CH3CeO7S (P41): calculated and measured properties

Volume: calculated: r²SCAN+U 11.05 Å³/atom | measured: 11.08 Å³/atom (293 K, diffraction); 11.09 Å³/atom (296 K, diffraction)